Simulation summary

## Ca2SeO in No. 123
PBEsol results
volumetric mass density: 3.591 g/cm³
average nearest-neighbor distance ⟨d_NN⟩: 2.724 Å
mean interatomic distance between oxygen and its 6 nearest neighbouring atoms: 2.726 Å
mean interatomic distance between selenium and its 6 nearest neighbouring atoms: 2.726 Å

## Zr2NbCN2 in No. 156
PBEsol results
volumetric mass density: 7.533 g/cm³
average nearest-neighbor distance ⟨d_NN⟩: 2.245 Å
length of lattice vector a: 3.205 Å
lattice constant c: 7.816 Å
avg. NN distance at the Nb site (6 neighbors): 2.238 Å

## zinc-blende AlP in F-43m
PBEsol results
volumetric mass density: 2.353 g/cm³
average nearest-neighbor distance ⟨d_NN⟩: 2.368 Å
length of lattice vector a: 5.469 Å
avg. NN distance at the P site (4 neighbors): 2.368 Å
lab value: density = 2.42 g/cm³, a = 5.451 Å (sphalerite, 298 K)

## rock-salt hafnium(IV) carbide
PBEsol results
volumetric mass density: 12.92 g/cm³
average nearest-neighbor distance ⟨d_NN⟩: 2.305 Å
length of lattice vector a: 4.609 Å
avg. NN distance at the Hf site (6 neighbors): 2.305 Å
lab value: density = 12.76 g/cm³ (fcc), a = 4.64 Å (powder, X-ray diffraction)

## AlIn2As3 in No. 156
PBEsol results
volumetric mass density: 5.053 g/cm³
average nearest-neighbor distance ⟨d_NN⟩: 2.542 Å
length of lattice vector a: 4.209 Å
lattice constant c: 10.31 Å
avg. NN distance at the As site (4 neighbors): 2.579 Å

## TiSiC2 in No. 115
PBEsol results
volumetric mass density: 3.571 g/cm³
average nearest-neighbor distance ⟨d_NN⟩: 1.936 Å
length of lattice vector a: 3.177 Å
lattice constant c: 4.606 Å
avg. NN distance at the Ti site (4 neighbors): 2.018 Å

## normal spinel Mg2SnO4 in Fd-3m
PBEsol results
volumetric mass density: 4.865 g/cm³
average nearest-neighbor distance ⟨d_NN⟩: 2.006 Å
length of lattice vector a: 8.580 Å
avg. NN distance at the Sn site (4 neighbors): 1.976 Å
lab value: density = 4.864 g/cm³ (spinel, X-ray density), a = 8.65 Å (spinel)

## 1T-TiLiSe2 in No. 164
PBEsol results
volumetric mass density: 5.001 g/cm³
average nearest-neighbor distance ⟨d_NN⟩: 2.592 Å
length of lattice vector a: 3.559 Å
lattice constant c: 6.439 Å
avg. NN distance at the Se site (6 neighbors): 2.611 Å
lab value: a = 3.644, c = 6.48 Å

## rock-salt potassium iodide
PBEsol results
volumetric mass density: 3.237 g/cm³
average nearest-neighbor distance ⟨d_NN⟩: 3.492 Å
length of lattice vector a: 6.984 Å
avg. NN distance at the I site (6 neighbors): 3.492 Å
lab value: density = 3.12 g/cm³ (cubic, 298 K), a = 7.05 Å (298 K)

## Zn2SO in No. 115
PBEsol results
volumetric mass density: 4.887 g/cm³
average nearest-neighbor distance ⟨d_NN⟩: 2.092 Å
mean interatomic distance between sulfur and its 4 nearest neighbouring atoms: 2.275 Å
mean interatomic distance between oxygen and its 4 nearest neighbouring atoms: 2.030 Å

## body-centered cubic columbium, under uniaxial strain of -1% in the [110] direction
r2SCAN results
volumetric mass density: 8.584 g/cm³
average nearest-neighbor distance ⟨d_NN⟩: 2.842 Å
minimum first-shell coordination distance d_min of Nb: 2.842 Å
largest Nb–ligand distance in the first coordination shell: 2.874 Å
avg. transverse strain ε_T: 0.441 %
lab value: unstrained Nb (Im-3m): density = 8.58 g/cm³ (298 K, from structural data)

## CsCl-type LaMg, under uniaxial strain of -2% in the [001] direction
PBEsol results
volumetric mass density: 4.558 g/cm³
average nearest-neighbor distance ⟨d_NN⟩: 3.381 Å
minimum first-shell coordination distance d_min of La: 3.381 Å
largest La–ligand distance in the first coordination shell: 3.381 Å
avg. transverse strain ε_T: 0.801 %

## rock-salt SrS in Fm-3m
PBEsol results
volumetric mass density: 3.722 g/cm³
average nearest-neighbor distance ⟨d_NN⟩: 2.989 Å
length of lattice vector a: 5.978 Å
avg. NN distance at the S site (6 neighbors): 2.989 Å
lab value: density = 3.7 g/cm³ (cubic, 288 K), a = 6.02 Å (cubic)

## Li4ClF3 in No. 221
PBEsol results
volumetric mass density: 2.375 g/cm³
average nearest-neighbor distance ⟨d_NN⟩: 2.190 Å
length of lattice vector a: 4.380 Å
mean interatomic distance between chlorine and its 6 nearest neighbouring atoms: 2.190 Å
mean interatomic distance between fluorine and its 6 nearest neighbouring atoms: 2.190 Å

## RuPd in P4/mmm
PBEsol results
volumetric mass density: 12.40 g/cm³
average nearest-neighbor distance ⟨d_NN⟩: 2.671 Å
mean interatomic distance between palladium and its 12 nearest neighbouring atoms: 2.699 Å
mean interatomic distance between ruthenium and its 12 nearest neighbouring atoms: 2.699 Å

## quartz (silicon(IV) oxide) in No. 152
PBEsol results
volumetric mass density: 2.578 g/cm³
average nearest-neighbor distance ⟨d_NN⟩: 1.621 Å
length of lattice vector a: 4.958 Å
lattice constant c: 5.453 Å
minimum Si–neighbor distance d_min: 1.621 Å
lab value: density = 2.6 g/cm³ (quartz, 293 K), a = 4.9, c = 5.39 Å (α quartz, 298 K)